DFT results

LiNbO3-type zinc metatitanate by HISS => volume 10 Å³ per atom
Zr3Sn (space group Pm-3m) by OFR2 => volume 22 Å³ per atom [measured: Zr3Sn (Pm-3n): volume 22.31 Å³/atom (diffraction)]
BeHg2Zn2Te5 (space group R3m) by DFT-r2SCAN => formation energy -0.3 eV per atom
indium gallium aluminum nitride (InGaAl2N4) (space group #166), biaxially strained by +2% in the (0001) plane, cell otherwise fixed by DFT-r2SCAN => energy relative to the unstrained cell 14.18 meV/atom, mean in-plane stress, positive in tension 11.55 GPa